Simulation summary

According to BLYP, ilmenite NaBiO3 has a volume of 15.6 A^3/atom. In the lab, it shows a volume of 14.31 Å³/atom (diffraction).
At the PBE0 level, Fe2P-type Pt2Ge shows a volume of 15.3 A^3/atom.